Computed values

CrRb2F5 (space group P4/mmm), (001) in-plane biaxial strain of +4.5%, no out-of-plane cell relaxation
functional: PBEsol+U
max. atomic spin moment ms: 2.927 μ_B

LiLu2RuO6 (space group P21/c), -1.6% uniaxial strain along [010]
functional: HSE06
max. atomic spin moment ms: 1.840 μ_B
strain energy: 1.519 meV atom⁻¹
uniaxial stress σ (positive in tension): -2.775 GPa

copper selenite (CuSeO3) (space group P-1), keeping the AgSeO3 lattice
functional: r²SCAN+D3(BJ)
remark: doubtful: it relaxed to a cell whose proportions differ from the given one's by over 8%
max. atomic spin moment ms: 0.658 μ_B
observed: unstrained CuSeO3 (monoclinic, P21/c): ordered moment 0.46 μB (for Cu, 1.5 K, neutron diffraction)

Mo2VWS8 (space group P-6m2)
functional: HSE06+D3(BJ)
max. atomic spin moment ms: 1.015 μ_B

CuKCs2F6 double perovskite, (111) biaxial strain, ε = -2.4%
functional: GGA-PBEsol
max. atomic spin moment ms: 1.122 μ_B
strain energy: 3.878 meV atom⁻¹
direction-averaged in-plane stress σip (positive for tension): -1.481 GPa

ZnCrF6 (space group R-3)
functional: MVS
max. atomic spin moment ms: 2.051 μ_B

MnCd2I5Cl (space group Cm), uniaxially strained by +3% along [100], zero transverse strain
functional: r²SCAN
max. atomic spin moment ms: 4.540 μ_B

VCsS2 (space group C2/c)
functional: HSE06
max. atomic spin moment ms: 0.015 μ_B

FeMgO2 (space group I41/amd)
functional: r²SCAN
max. atomic spin moment ms: 3.582 μ_B

ScSbNi2O6 (space group R3), (11-20) biaxial strain, ε = -0.5%
functional: GGA-PBEsol
remark: not the ground state
max. atomic spin moment ms: 1.567 μ_B
strain energy: 0.480 meV atom⁻¹
direction-averaged in-plane stress σip (positive for tension): -1.440 GPa
observed: unstrained ScSbNi2O6 (R3): ordered moment 1.72 μB (for Ni, 4 K, neutron powder diffraction)

MnGaP2O8 (space group C2)
functional: HSE06
max. atomic spin moment ms: 3.377 μ_B

VMoSe4 (space group P-6m2)
functional: HSE06+D3(BJ)
max. atomic spin moment ms: 1.164 μ_B

alpha-O (space group C2/m), at 3 GPa
functional: MN15-L
max. atomic spin moment ms: 0.841 μ_B

Mg4MnSe2Te3 (space group Imm2)
functional: r²SCAN
remark: not the ground state
max. atomic spin moment ms: 4.562 μ_B

cesium hexafluoroosmate(V) (CsOsF6) (space group R-3), +1.5% [1-100] uniaxial strain
functional: r²SCAN
max. atomic spin moment ms: 1.675 μ_B
strain energy: 0.311 meV atom⁻¹
uniaxial stress σ (positive in tension): 0.360 GPa

NiSr (space group P63/mmc), keeping the BaNi lattice
functional: PBEsol+SOC
max. atomic spin moment ms: 0.124 μ_B
largest absolute orbital contribution to an atom's magnetic moment: 0.037 μ_B